Simulation summary

| Crystal | Space group | System | Method | Remark | Result | measured |
|---|---|---|---|---|---|---|
| BiHf<sub>2</sub>KO<sub>6</sub> | Amm2, no. 38 | - | HSEsol | - | theoretical band-gap energy 4.95 eV | - |
| AgCoSn | I4/mmm, no. 139 | - | GGA-PBE | doubtful: it includes the strain energy of another functional's geometry | formation energy from the elements 0.24 eV/atom | - |
| ScAlN2 | P3m1 | +2.4% uniaxial strain along [11-20] | PET-OMAD-S+D3(BJ) (machine-learned potential) | - | energy relative to the unstrained structure 2.705 meV/atom; uniaxial stress (+ tensile, − compressive) 2.804 GPa | - |
| Pb2RuNbO6 | I4/m | - | MACE-MPA-0 (machine-learned potential) | - | average volume per atom 13.3 Å³/atom | - |
| OSe<sub>5</sub>Sr<sub>2</sub>Zr<sub>2</sub> | Amm2, no. 38 | pressure: 3 GPa | GGA-PBE | - | average volume per atom 25.0 Å³/atom | - |
| LiAg3Cl4 | C2/m | - | GGA-PBE | - | average volume per atom 21.0 Å³/atom | - |
| PtTe<sub>4</sub>V | P2/m, no. 10 | (001) biaxial strain, ε = +1.2% | GGA-PBEsol | - | magnetic moment per atom 0.26 μB/atom | - |
| MnN2O6 | Pa-3 | - | GGA-PBE | - | highest spin magnetic moment among all atomic sites 4.841 μ_B | - |
| BaS<sub>2</sub>Sn | P2<sub>1</sub>/c, no. 14 | (010) biaxial strain, ε = +3% | GGA-PBEsol | - | theoretical band-gap energy 1.66 eV | unstrained BaS2Sn (monoclinic, P21/c): band gap 2.4 eV |
| GaIn<sub>2</sub>Sb<sub>3</sub> | P3m1, no. 156 | - | r²SCAN | doubtful: it includes the strain energy of another functional's geometry | formation energy from the elements -0.22 eV/atom | - |
| Bi<sub>2</sub>FeO<sub>6</sub>Sc | R3, no. 146 | - | CHGNet 0.3.0 (machine-learned potential) | - | lowest ω<sub>opt</sub>(Γ) (< 0 if imaginary) 78.23 1/cm | - |
| C<sub>3</sub>Ge<sub>2</sub>Pb<sub>5</sub> | R3m, no. 160 | pressure: 2 GPa | r²SCAN | - | D(E) averaged from about 0.2 eV below to about 0.2 eV above E<sub>F</sub> 0.277 states/eV per atom | - |
| O<sub>8</sub>Si<sub>3</sub>Ti | P2/m, no. 10 | - | revPBE | - | theoretical band-gap energy 1.18 eV | - |
| MoS<sub>2</sub>Se<sub>2</sub>W | Cm, no. 8 | (100) biaxial strain, ε = +0.5% | LDA | - | average volume per atom 18.6 Å³/atom | - |
| Ga4Se3S | P3m1 | -2.4% biaxial strain in the (0001) plane | PBE+D3(BJ) | - | lattice strain Δd/d<sub>0</sub> of the (0001) planes 1.428 % | - |
| CoFeMnSn | F-43m, no. 216 | fixed MnFeCoGa cell | r²SCAN | - | magnetic moment per atom 1.03 μB/atom | unstrained CoFeMnSn (alloy, F-43m): saturation moment per atom 1.01 μB (SQUID magnetometry) |
| Re<sub>2</sub>Si | I4/mmm, no. 139 | - | PET-OMAD-S (machine-learned potential) | - | G<sub>Hill</sub> 137.0 GPa; VRH-averaged elastic modulus E 356.7 GPa; stiffness matrix element C11 451.5 GPa; stiffness matrix element C12 231.9 GPa; stiffness matrix element C13 235.2 GPa; stiffness matrix element C33 401.1 GPa | - |
| Ge5C3 | P-43m | +2% uniaxial strain along [001] | B3LYP | - | theoretical band-gap energy 0.55 eV | - |
| AlGaP<sub>3</sub>Tl | Imm2, no. 44 | - | GGA-PBE | - | average volume per atom 23.1 Å³/atom | - |
| CoIr | P-3m1, no. 164 | - | GGA-PBEsol | - | formation energy from the elements 0.07 eV/atom | - |
| SSeW | - | 2D sheet | GGA-PBEsol | doubtful | IP 5.81 eV | - |
| HfO<sub>8</sub>Zr<sub>3</sub> | Pmm2, no. 25 | (010) biaxial strain, ε = +3% | PET-OMat-S (machine-learned potential) | without LO-TO splitting | top zone-centre optical mode 694 1/cm | - |
| Ti2SiGe | Pmmm | +3% biaxial strain in the (001) plane | LDA | doubtful | energy relative to the unstrained structure 15.84 meV/atom | - |
| wurtzite InN | P6<sub>3</sub>mc, no. 186 | (10-10) biaxial strain, ε = -4.5% | PET-OMat-S (machine-learned potential) | - | energy relative to the unstrained structure 43.22 meV/atom; avg. in-plane stress (+ = tension) -9.635 GPa | - |